Computed values

When GaAl₃O₆ in R3 is calculated with GW (G0W0@PBE), the computed smallest direct gap is 7.036 eV. Experiment gives GaAl3O6 (alloy, R-3c) a band gap of 7.88 eV (film, XPS energy-loss onset).

When monoclinic HfO₂ is calculated with HSEsol, the computed smallest direct gap is 5.554 eV. In experiments on it, the smallest direct gap is 5.61 eV (monoclinic, powder, 300 K, diffuse reflectance).